Calculated properties

CuSbSe2 (P3m1)
functional: PET-OMat-S (machine-learned potential)
remark: without LO-TO splitting
maximum zone-center phonon frequency (no LO-TO splitting): 189 cm-1
observed: CuSbSe2 (Pnma): highest zone-centre phonon = 223.1 cm⁻¹ (film, far-infrared FTIR)

ordered In₀.₅Al₀.₅Sb (R3m)
functional: DFT (PBEsol)
hole eff. mass (directional harmonic avg.): 0.072 m_0